Ba2CaF6 (P-3, trigonal) by r²SCAN+rVV10 → formation energy from the elements -4.22 eV atom⁻¹
In2Ti4N3 (P-3m1, trigonal) by r2SCAN → formation energy from the elements -1.36 eV atom⁻¹
Pt2Al3 (P-3m1) by r2SCAN → formation energy from the elements -1.08 eV atom⁻¹ [measured: formation enthalpy = -475 kJ/mol, or -0.9846 eV/atom (quoted from the de Boer and Pretorius compilations)]
CuZn2Te3 (Cmc2_1, orthorhombic) by PBE → formation energy from the elements -0.29 eV atom⁻¹
PaRu3B (Pm-3m, cubic) by r2SCAN → formation energy from the elements -0.63 eV atom⁻¹
Li5O2F (Imm2, orthorhombic) by r2SCAN → formation energy from the elements -2.22 eV atom⁻¹
Nb4VSi3 (P-31m, trigonal) by r2SCAN → formation energy from the elements -0.66 eV atom⁻¹
chalcopyrite copper aluminum sulfide by r2SCAN → formation energy from the elements -0.97 eV atom⁻¹